Computed values

## BiSi$_{2}$NbO$_{8}$ (space group I-4m2), +2.25% uniaxial strain along [001]
r²SCAN results
hole effective mass m$_{h}$* harmonically averaged over directions: 0.561 m_e

## PbSiC$_{2}$ (space group P3m1)
GW (G0W0 from PBE) results
calculated band-gap energy: 0.95 eV

## Rb$_{3}$LiO$_{2}$ (space group Pn-3m)
DFT-LDA results
hole effective mass m$_{h}$* harmonically averaged over directions: 2.830 m_e

## rhombohedral Al4C3 (space group R-3m)
GLLB-SC results
hole effective mass m$_{h}$* harmonically averaged over directions: 0.787 m_e

## LuFe$_{4}$P$_{12}$ (space group Im-3)
r²SCAN results
remark: doubtful
DOS within ~0.4 eV of E$_{F}$: 0.262 states/eV per atom

## IrCu$_{2}$Al (space group R3m)
PET-OMAD-S (machine-learned potential) results
volume: 12.6 A^3/atom

## KMo2AgC2 (space group P-6m2), +0.75% uniaxial strain along [0001]
GGA-PBE results
volume: 15.8 A^3/atom

## brookite titanium dioxide (space group Pbca), -0.5% biaxial strain in the (001) plane
SevenNet-0 (machine-learned potential) results
strain energy: 0.476 meV atom⁻¹
average in-plane stress (tensile positive): -1.389 GPa

## Ti$_{4}$AlN$_{3}$ (space group P6$_{3}$/mmc), +3% uniaxial strain along [0001]
PET-MAD-S 1.6+D3(BJ) (machine-learned potential) results
volume: 11.3 A^3/atom
experimental value: unstrained Ti4AlN3 (P63/mmc): volume = 11.33 Å³/atom (diffraction)

## Hg$_{2}$Zn$_{2}$SSe$_{3}$ (space group Pm)
SevenNet-l3i5 (machine-learned potential) results
remark: without LO-TO splitting
top zone-centre optical mode: 267 cm⁻¹

## NbTiSiGe (space group Pmmm), on the lattice of ZrTiSiGe
GGA-PBEsol results
average nearest-neighbor distance ⟨d$_{NN}$⟩: 2.685 Å
mean bond length between the Nb site and its 12 nearest neighbours: 2.877 Å

## Cd$_{8}$S$_{4}$Se$_{3}$Te (space group Pm)
Stillinger-Weber (force field) results
bulk modulus B: 56 GPa

## orthorhombic lanthanum tantalate
GGA-PBE results
remark: doubtful: it includes the strain energy of another functional's geometry
formation energy from the elements: -3.25 eV/atom

## SrCaTi2O6 (space group I-42m)
DFT-LDA results
volume: 11.1 A^3/atom

## antimony (Sb) (space group R-3m), started as P21/m
GGA-PBE results
remark: doubtful
DOS within ~0.4 eV of E$_{F}$: 0.468 states/eV per atom

## carbon (C), sheet, -1.5% uniaxial strain along a shortest lattice vector
DFT-LDA results
strain energy: 6.626 meV atom⁻¹
uniaxial stress (tension positive): -5.454 N/m